Calculated properties

Within GGA-PBEsol, EuScMn4P4 (P2/m) (+2.4% uniaxial strain along [010]) is found to have a density of states within about 0.2 eV of the Fermi level of 0.787 states/eV per atom, a spin polarisation near the Fermi level of 18.57 %, a largest spin moment on one atom of 6.350 μB, an energy relative to the unstrained cell of 3.444 meV/atom and a uniaxial stress, positive in tension of 3.167 GPa.

trigonal NbWCrN3 (P3m1) was studied in MACE-MPA-0 (machine-learned potential) (remark: not the ground state), where its volume equals 9.9 Å³/atom.

Within SevenNet-0 (machine-learned potential), layered perovskite Sr2VO4 is found to have a volume of 13.7 Å³/atom. In the lab, Sr2VO4 (I4/mmm) shows a volume of 13.22 Å³/atom (diffraction).

Within PET-MAD-S 1.6+D3(BJ) (machine-learned potential), a free-standing 2D crystal of YI3 is found to have a mean in-plane Young's modulus of the sheet of 14.21 N/m.